Calculated properties

Formula & Symmetry & System & Theory & Remark & Result & measured \\
\hline
CuAgCl$_2$ & P3m1, trigonal & +3.6% biaxial strain in the (0001) plane & DFT-LDA & - & hole mass (harmonic mean over directions) 0.608 m_e; energy relative to the unstrained cell 5.383 meV/atom; mean in-plane stress, positive in tension 1.327 GPa & - \\
Cu2O & Pn-3m & - & GGA-PBEsol & - & hole mass (harmonic mean over directions) 0.317 m_e; shear modulus (Hill average) 4.76 GPa; Young's modulus (Hill average) 14.12 GPa; elastic constant C11 144.2 GPa; elastic constant C12 127.7 GPa & hole mass = 0.58 m_e (cuprite), shear modulus = 10.35 GPa (cuprite), Young's modulus = 30.12 GPa (cuprite), C11 = 116.5 GPa (pulse-echo), C12 = 105 GPa \\
ZrSnSe$_4$ & I$\bar{4}$, tetragonal & +3% biaxial strain in the (001) plane & r²SCAN & - & hole mass (harmonic mean over directions) 0.943 m_e; energy relative to the unstrained cell 1.196 meV/atom; mean in-plane stress, positive in tension 0.203 GPa & - \\
Al$_2$GaN$_3$ & P3m1, trigonal & - & GGA-PBEsol & - & hole mass (harmonic mean over directions) 0.719 m_e & - \\
InSc$_3$N$_4$ & P$\bar{4}$3m, cubic & +1% biaxial strain in the (111) plane, other dimensions held & GGA-PBE & doubtful & hole mass (harmonic mean over directions) 3.637 m_e & - \\
HfSiC$_2$ & P6$_3$mc, hexagonal & - & TPSS & - & hole mass (harmonic mean over directions) 0.433 m_e & - \\
GaIn$_3$TeSe$_3$ & Pm, monoclinic & -1.5% biaxial strain in the (001) plane & PBE+D3(BJ) & - & hole mass (harmonic mean over directions) 0.141 m_e; energy relative to the unstrained cell 3.252 meV/atom; mean in-plane stress, positive in tension -1.177 GPa & - \\
W$_2$SSe$_3$ & Pmn2$_1$, orthorhombic & -2.25% biaxial strain in the (001) plane, other dimensions held & DFT-LDA & - & hole mass (harmonic mean over directions) 0.886 m_e & - \\
TlInCs$_2$H$_6$ & Fm$\bar{3}$m, cubic & - & r²SCAN & - & hole mass (harmonic mean over directions) 0.236 m_e & - \\
ZrSiC$_2$ & P6$_3$mc, hexagonal & -3% biaxial strain in the (0001) plane, other dimensions held & optB88-vdW & - & hole mass (harmonic mean over directions) 0.589 m_e; energy relative to the unstrained cell 29.47 meV/atom; mean in-plane stress, positive in tension -12.31 GPa & - \\
GaAl6P7 & Cm & - & r²SCAN & - & hole mass (harmonic mean over directions) 0.344 m_e & - \\
NbS$_2$Cl$_2$ & C2/m, monoclinic & -2.4% uniaxial strain along [100] & DFT-LDA & doubtful & hole mass (harmonic mean over directions) 1.884 m_e & - \\
Ga$_5$PAs$_4$ & R3m, rhombohedral & +1.5% biaxial strain in the (0001) plane, other dimensions held & TPSS & - & hole mass (harmonic mean over directions) 0.114 m_e & - \\
ZnMgO$_2$ & R$\bar{3}$m, rhombohedral & +2% biaxial strain in the (0001) plane, other dimensions held & GGA-PBE & - & hole mass (harmonic mean over directions) 1.214 m_e; energy relative to the unstrained cell 8.718 meV/atom; mean in-plane stress, positive in tension 7.093 GPa & - \\
CuNaH$_2$O$_2$ & C2, monoclinic & - & GGA-PBE & - & hole mass (harmonic mean over directions) 2.829 m_e & - \\
WSr$_3$O$_6$ & R$\bar{3}$, rhombohedral & - & WC & doubtful & hole mass (harmonic mean over directions) 3.422 m_e & - \\